vdW-DF gives CdMgSSe [R3m] (under uniaxial strain of +2.4% in the [0001] direction) an atomic volume of 28.1 Å3/atom.
PBE+D3(BJ) predicts that hexagonal BaI2 has an atomic volume of 40.8 Å3/atom. When BaI2 (Pnma) is measured, the volume is 42.18 Å³/atom (diffraction).
PBE+U predicts that NaCo4BiO7 [Cmc21] has an atomic volume of 13.7 Å3/atom.
DFT (PBE) gives CuNiCo2 [P-6m2] an atomic volume of 11.2 Å3/atom.
r2SCAN+rVV10 gives CuI [P4/nmm] (-1% uniaxial strain along [110]) an atomic volume of 26.2 Å3/atom. Experiment gives unstrained CuI (F-43m) a volume of 29.08 Å³/atom (diffraction).
DFT (PBEsol) gives SnMg2SiO6 [R3] (under uniaxial strain of +3% in the [0001] direction) an atomic volume of 10.2 Å3/atom.
DFT (PBEsol) predicts that SnSi2Ge3 [Imm2] (under uniaxial strain of -1% in the [010] direction) has an atomic volume of 23.4 Å3/atom.
PET-OMAD-S (machine-learned potential) gives Cu4Ag2PtNi [P4/mmm] an atomic volume of 13.0 Å3/atom.
PET-OMat-S (machine-learned potential) gives In2SrSi2 [I4/mmm] an atomic volume of 25.1 Å3/atom.
DFT (PBE) gives NbN [P6_3mc] an atomic volume of 13.2 Å3/atom. Experimentally, NbN (Fm-3m) has a volume of 10.52 Å³/atom (diffraction).
PBE+D3(BJ) predicts that CaSO4 [F-43m] has an atomic volume of 25.5 Å3/atom. Measurements on CaSO4 (Cmcm) find a volume of 12.72 Å³/atom (diffraction).
SevenNet-l3i5 (machine-learned potential) gives Al4Fe2Be5 [C2/m] (-1.2% biaxial strain parallel to (001)) an atomic volume of 11.2 Å3/atom.
DFT (PBE) gives Si3P4 [P6_3/m] (4 GPa) an atomic volume of 20.9 Å3/atom.
DFT (PBE) predicts that TiZrSn2O6 [Amm2] (-1.5% biaxial strain parallel to (001)) has an atomic volume of 14.0 Å3/atom.
DFT (PBEsol) gives CsCl-type ZnLa (-3% biaxial strain parallel to (111)) an atomic volume of 24.1 Å3/atom. In the lab, unstrained ZnLa (Pm-3m) shows a volume of 26.37 Å³/atom (diffraction).
DFT (r2SCAN) gives InScO3 [R3c] (+1% biaxial strain parallel to (10-10)) an atomic volume of 12.4 Å3/atom.
MACE-MPA-0 (machine-learned potential) predicts that MgSiAs2 [R-3m] has an atomic volume of 18.8 Å3/atom.
AM05 predicts that ThRu2Pb2 [I4/mmm] has an atomic volume of 22.1 Å3/atom.
rigid-ion Morse (force field) gives ZnMgO2 [Pm] (+1% biaxial strain parallel to (001)) an atomic volume of 9.4 Å3/atom.
DFT (r2SCAN) predicts that GaBPAs [R3m] has an atomic volume of 16.9 Å3/atom.
DFT (PBE) gives Cu3AsS4 [Pmn2_1] (+0.8% biaxial strain parallel to (001)) an atomic volume of 18.9 Å3/atom. As measured, unstrained Cu3AsS4 (Pmn21) has a volume of 18.37 Å³/atom (diffraction).
DFT (r2SCAN) gives Nb3HfN4 [Pm-3m] an atomic volume of 10.9 Å3/atom.
SevenNet-l3i5 (machine-learned potential) predicts that CrCs2Cl4 [I4/mmm] has an atomic volume of 32.5 Å3/atom.
RPBE predicts that SiSn [P-3m1] has an atomic volume of 28.5 Å3/atom.
DFT (PBE) predicts that BiAuIn2 [F-43m] has an atomic volume of 26.0 Å3/atom.
DFT (PBE) gives AlIn2Cu3O6 [C2/m] (under uniaxial strain of +3% in the [001] direction) an atomic volume of 12.9 Å3/atom.
DFT (PBEsol) predicts that NiAs-type MoN [P6_3/mmc] has an atomic volume of 9.8 Å3/atom. When MoN (P63mc) is measured, the volume is 10.01 Å³/atom (diffraction).
PET-OMat-S (machine-learned potential) gives Sc2YN3 [C2/m] (under uniaxial strain of +0.75% in the [010] direction) an atomic volume of 12.7 Å3/atom.
MACE-MPA-0 (machine-learned potential) predicts that Ta3Zr2HfN6 [Pmm2] has an atomic volume of 11.5 Å3/atom.
rev-vdW-DF2 gives BN [P-6m2] (starting model isostructural with WC) an atomic volume of 5.9 Å3/atom. In the lab, BN (F-43m) shows a volume of 5.91 Å³/atom (diffraction).
rev-vdW-DF2 gives SnMnN2 [P3m1] an atomic volume of 14.7 Å3/atom.
DFT (r2SCAN) gives AlInZnO4 [Imma] an atomic volume of 11.1 Å3/atom.